1. MgZnSn2P3Sb (P1): SevenNet-0 (machine-learned potential) bulk modulus 52 GPa
2. Sr₂ZrPbO₆ (Pm): DFT (PBEsol) shear sound speed (polycrystalline) 2.204 km s⁻¹, ΘD (elastic) 276.8 K
3. rock salt zirconium(III) nitride (Fm3̄m), +2.4% [001] uniaxial strain, lateral dimensions fixed: DFT (PBEsol) ρ0λ within the basal plane 6.584 10⁻¹⁶ Ω m², ρ0 × λ (∥ c) 6.884 10⁻¹⁶ Ω m², total energy per atom referenced to zero strain 11.26 meV per atom, σ_uniaxial (tensile > 0) 12.08 GPa
4. Ca₂InO₃Cl (P4/nmm): SCAN+rVV10 CBM effective mass 0.42 mₑ
5. Zn₂SnGeAs₄ (I4̄): DFT (r2SCAN) directional harmonic mean hole mass ⟨1/mh*⟩⁻¹ 0.081 mₑ
6. AgCu₂PS₄ (Pmn2₁): evGW@r2SCAN computed band gap 2.21 eV
7. BaCa3CdTe5 (Cm): DFT (r2SCAN) E_f -1.61 eV atom⁻¹
8. Ba3Zr2PbO9 (P-3m1), -2.25% biaxial strain in the (0001) plane, other dimensions held: DFT (r2SCAN) total energy per atom referenced to zero strain 18.00 meV per atom, mean biaxial stress (tension positive) -8.929 GPa
9. barium indium oxide (Ba₂In₂O₅) (P4/mmm): DFT (PBEsol) atomic volume 16.2 Å3/atom; vs measured: Ba2In2O5 (Ima2): volume 16.97 Å³/atom (diffraction)
10. Cs₂CaCdBr₆ (Fm3̄m): PET-MAD-S 1.6 (machine-learned potential) atomic volume 35.5 Å3/atom
11. Hf₃TiCN₃ (Pmmm): DFT (r2SCAN) average DOS within approximately ±0.2 eV of the Fermi level 0.352 states/eV per atom, Hill shear modulus 191.0 GPa, modulus of elasticity (Hill average) 465.4 GPa, polycrystalline Poisson's ratio ν (Hill average) 0.219, longitudinal wave velocity of the polycrystalline aggregate 6.735 km s⁻¹, shear sound speed (polycrystalline) 4.042 km s⁻¹
12. Cs₂NaInH₆ (Fm3̄m), external pressure of 1.5 GPa: DFT (PBEsol) ε(0) 9.6
13. Ag₂PbCl₄ (C2/m): DFT (PBEsol) shear sound speed (polycrystalline) 1.122 km s⁻¹, ΘD (elastic) 126.2 K
14. MnRh2Al3 (P4/mmm), +1.5% biaxial strain in the (001) plane: SevenNet-0 (machine-learned potential) (remark: without LO-TO splitting) highest phonon wavenumber at q = 0 (without LO–TO splitting) 370 cm⁻¹
15. V₃B₄ (Immm): vdW-DF-cx average DOS within approximately ±0.2 eV of the Fermi level 0.408 states/eV per atom
16. YHfZr₂ (Cmmm): PET-MAD-S 1.6 (machine-learned potential) Hill shear modulus 27.60 GPa, modulus of elasticity (Hill average) 72.28 GPa, polycrystalline Poisson's ratio ν (Hill average) 0.310, longitudinal wave velocity of the polycrystalline aggregate 3.642 km s⁻¹, shear sound speed (polycrystalline) 1.912 km s⁻¹, ΘD (elastic) 218.5 K
17. Be₂Ge₂P₃As (C2): r2SCAN+rVV10+SOC computed minimum direct band gap 1.353 eV
18. BaCaMg (Imma): DFT (r2SCAN) resistivity ρ at 300 K 76.3 μΩ cm
19. SnVGe₂ (Pmc2₁): hybrid DFT (HSE06) E_f 0.31 eV atom⁻¹
20. CaZnGe₂ (R3̄m): PET-OMAD-S (machine-learned potential) (remark: without LO-TO splitting) highest phonon wavenumber at q = 0 (without LO–TO splitting) 199 cm⁻¹
21. perovskite potassium metatantalate, +2% strain applied along the [111] axis: DFT (r2SCAN) wavenumber of the lowest-lying optical phonon at the Brillouin zone centre (negative if imaginary) -83.89 cm⁻¹
22. Sc₄Ag₄AlGa₃ (Imm2): DFT (r2SCAN) E_f -0.46 eV atom⁻¹
23. Pb5SnS5Se (P3m1), +1.2% biaxial strain in the (0001) plane: PET-MAD-S 1.6 (machine-learned potential) total energy per atom referenced to zero strain 1.652 meV per atom, mean biaxial stress (tension positive) 0.822 GPa
24. AgAl₃P₂Te₂ (P4̄m2): DFT (PBEsol) wavenumber of the lowest-lying optical phonon at the Brillouin zone centre (negative if imaginary) 31.08 cm⁻¹
25. aluminium diboride (AlB₂) (P6/mmm): DFT (r2SCAN) resistivity ρ at 300 K 3.9 μΩ cm
26. Rh₅Cd (P4/mmm): optB86b-vdW average DOS within approximately ±0.2 eV of the Fermi level 1.333 states/eV per atom
27. AlTlSb2 (I-42d): hybrid DFT (HSE06) wavenumber of the lowest-lying optical phonon at the Brillouin zone centre (negative if imaginary) 35.90 cm⁻¹
28. Ga₃Al₂Bi₃Sb₂ (C2): DFT (LDA) E_f -0.06 eV atom⁻¹
29. Ta2MoW3 (Cmmm): SOGGA11 average DOS within approximately ±0.2 eV of the Fermi level 0.514 states/eV per atom
30. ScGe₂SbSe₅ (P3m1): rev-vdW-DF2 atomic volume 24.7 Å3/atom
31. SbTe₂Se₃ (Pm): hybrid DFT (HSE06) (remark: doubtful: it relaxed to a cell whose proportions differ from the given one's by over 8%) computed band gap 0.00 eV
32. Hf₅Al (Cmmm): HISS average DOS within approximately ±0.2 eV of the Fermi level 0.697 states/eV per atom